First-principles data

compound & symmetry & system & theory & remark & result & experiment \\
\hline
BaLaFeO4 & I4mm & - & HSE06 & - & double refraction at 193 nm calculated from HSE06 hybrid-functional bands 0.109; refractive index n at 193 nm from the HSE06 band structure 2.22 & - \\
tetragonal HgMg$_3$Te$_4$ & I$\bar{4}$2m & - & HSE06 & - & theoretical direct gap E$_g$^dir 2.28 eV; theoretical energy gap including spin-orbit interaction 2.00 eV & - \\
HgCd3As2Br2 & P2/m & - & r2SCAN+rVV10 & - & formation enthalpy -0.45 eV/atom & - \\
SrO2 & I4/mmm & - & r2SCAN+rVV10 & - & formation enthalpy -2.16 eV/atom & formation enthalpy -633.6 kJ/mol, or -2.189 eV/atom (298 K, Kubaschewski thermochemical tables) \\
AlN & Fm-3m & - & r2SCAN+rVV10 & - & ρ$_{calc}$ 4.15 g/cm³; formation energy with respect to competing phases 148 meV/atom; cohesive energy E$_c$ 5.80 eV/atom & AlN (P63mc): cohesive energy 5.76 eV per atom (heats of formation); AlN (hexagonal, P63mc): density 3.25 g/cm³ (293 K) \\
Ag2ZnSnTe4 & I-4 & - & r2SCAN & - & magnetic moment per atom 0.00 μ_B/atom & - \\
hexagonal silicon monophosphide & P$\bar{6}$c2 & - & r2SCAN+rVV10 & - & formation enthalpy -0.16 eV/atom & SiP (Cmc21): formation enthalpy -15 kcal/mol \\
trigonal Ca$_6$N$_{14}$Ta$_5$Ti$_3$ & P$\bar{3}$m1 & - & r2SCAN & - & cell volume per atom 11.6 Å^3/atom & - \\
orthorhombic Cs$_4$NiP$_3$PdSb & Amm2 & temperature: 300 & r2SCAN & - & κ$_L$ along c at room temperature (r2SCAN-BTE) 0.19 W/m-K & - \\
TiSn7O16 & Immm & (010) surface & r2SCAN & - & E$_{vac}$ − E$_{VBM}$ 7.66 eV & - \\
Sr2MgSnO6 & Fm-3m & - & r2SCAN & - & largest atom-resolved magnetic moment 0.33 μ_B; magnetization 0.18 T; magnitude of the spin polarization at the Fermi level 100 %; energy gain of the FM state over the most stable alternative spin configuration 10 meV per magnetic atom & - \\
orthorhombic CaNbO$_6$Ta & Pna2$_1$ & - & HSE06 & - & theoretical electronic band gap 4.85 eV & - \\
orthorhombic SiS2 & Ibam & - & r2SCAN & - & r2SCAN λ$_{ep}$ at 0.1 e⁻/atom doping 0.84; logarithmic moment ω$_{log}$ of the r2SCAN Eliashberg spectral function at a doping level of 0.1 e⁻/atom 22.3 meV; anisotropic T$_c$ at a doping of 0.1 electrons per atom (r2SCAN) 19.7 K; T$_c$ at 0.1 e/atom electron doping (r2SCAN) 13.2 K & - \\
tetragonal O$_6$Pt$_2$Ti & P4$_2$/mnm & - & fully quasi-harmonic phonons in HSE06 (with r2SCAN's k-mesh correction) & - & full-QHA orientation-averaged linear expansion coefficient α$_L$ at room temperature with the HSE06 hybrid functional 3.1 ppm/K & - \\
tetragonal AgZn$_3$ & P$\bar{4}$m2 & - & r2SCAN & - & ρ$_{calc}$ 8.50 g/cm³; formation energy with respect to competing phases 20 meV/atom; cohesive energy E$_c$ 1.84 eV/atom; electronic DOS g(E$_F$) 0.12 per eV per atom & - \\
Co4SiP3 & Pm & - & r2SCAN & the magnetic order is undecided & largest atom-resolved magnetic moment 0.12 μ_B; magnetization 0.05 T; magnitude of the spin polarization at the Fermi level 37 %; energy gain of the FM state over the most stable alternative spin configuration 1.4 meV per magnetic atom & - \\
cubic Ac$_2$InMg & Fm$\bar{3}$m & (111) surface & PBEsol & - & work function 3.09 eV & - \\
triclinic copper(II) titanate & P$\bar{1}$ & - & r2SCAN+U & - & cell volume per atom 10.5 Å^3/atom & - \\
tetragonal AlGaGeSiTc$_2$ & P4mm & - & HSEsol & without LO-TO splitting & highest optical phonon frequency at Γ 435 1/cm & - \\
ZrNb2 & P-3m1 & - & r2SCAN+rVV10 & - & ρ$_{calc}$ 7.93 g/cm³; formation energy with respect to competing phases 72 meV/atom; cohesive energy E$_c$ 6.44 eV/atom; electronic DOS g(E$_F$) 1.22 per eV per atom & - \\
Cs2PbMgTe4 & Fddd & - & r2SCAN+rVV10 & - & magnetic moment per atom 0.00 μ_B/atom & - \\
orthorhombic MgS$_5$Zn$_4$ & Imm2 & - & r2SCAN+rVV10 & - & largest eigenvalue of κ$_{lat}$ (r2SCAN, phonon BTE, T = 300 K) 20.84 W/m-K & - \\
rhombohedral Nb$_3$O$_{12}$PbRbW & R3m & (11$\bar{2}$0) surface & r2SCAN & - & surface energy 0.67 J/m² & - \\
cubic B$_6$Co$_{20}$Zn$_3$ & Fm$\bar{3}$m & - & r2SCAN & - & largest atom-resolved magnetic moment 1.79 μ_B; magnetization 1.15 T; magnitude of the spin polarization at the Fermi level 57 %; energy gain of the FM state over the most stable alternative spin configuration 58 meV per magnetic atom & - \\
monoclinic AsO$_{16}$Sb$_3$Y$_4$ & C2 & - & HSE06 & - & theoretical electronic band gap 4.63 eV & - \\
tetragonal CoN$_2$Ru & I$\bar{4}$2d & - & r2SCAN & - & formation enthalpy 0.12 eV/atom & - \\
monoclinic AuPt$_2$Sb$_4$YZr$_2$ & Cc & - & HSEsol & - & cell volume per atom 21.3 Å^3/atom & - \\
rhombohedral Al$_4$NiZn & R$\bar{3}$m & spin-orbit: if heavy & r2SCAN & - & electrical resistivity due to phonon scattering at room temperature in the direction of highest conductivity (r²SCAN plus any spin-orbit coupling correction) 7.01 μΩ·cm; resistivity anisotropy ρ$_{max}$/ρ$_{min}$ (r2SCAN, with any spin-orbit correction) 1.57; ρ$_{ph}$(77 K) from Ziman's formula (r2SCAN, with any SOC correction) 0.82 μΩ·cm; temperature coefficient of the phonon-limited resistivity at room temperature (r2SCAN, with any spin-orbit correction) 0.396 % per K; Drude relaxation time at room temperature (r2SCAN, with any spin-orbit correction) 14.8 fs; bare plasma frequency from the r2SCAN functional, after any correction for spin-orbit effects 6.43 eV & - \\
TlCuO & I-4m2 & temperature: 300 & Boltzmann equation in r2SCAN+U & - & r2SCAN+U BTE mode-averaged phonon linewidth normalized by frequency at room temperature 9.30 % & - \\
KPrS2 & R-3m & (10-17) surface & r2SCAN+rVV10 & - & surface energy 0.58 J/m² & - \\
cubic antiperovskite Ca$_3$GeO & Pm$\bar{3}$m & (211) surface & r2SCAN+rVV10 & - & surface energy 1.15 J/m² & - \\
orthorhombic BeGeN$_2$ & Pna2$_1$ & - & evGW0 from r2SCAN & - & minimum vertical QP gap in eigenvalue-only self-consistent GW with fixed W (evGW0) 5.72 eV & BeGeN2 (Pmc21): band gap 4.9 eV (powder, diffuse reflectance) \\